Computed values

formula, space group, system, observed, theory, mean atomic volume [Å^3/atom]
Hf3Fe6Sn2C, "P-3m1, #164", -, -, PBEsol, 13.4
γ-ZrH, -, at 3 GPa, ZrH (P42/mmc) at ambient pressure: volume = 13.01 Å³/atom (diffraction), r2SCAN, 12.8
TiTaWCo9, "P3m1, #156", +1.2% uniaxial strain along [0001], -, PET-OMat-S (machine-learned potential), 11.8
In2AlN3, "P3m1, #156", -1% biaxial strain in the (0001) plane, -, PBEsol+D3, 13.6
AuAgIn3, "C2, #5", -, -, MACE-MPA-0 (machine-learned potential), 24.2
MgZnF4, I41/amd, at 5 GPa, -, PBE+D3, 10.1
WTi4C5, "R-3m, #166", +2.4% uniaxial strain along [0001], -, PET-OMat-S (machine-learned potential), 10.4
TaNbN2, "Imm2, #44", -, -, MACE-MPA-0 (machine-learned potential), 11.0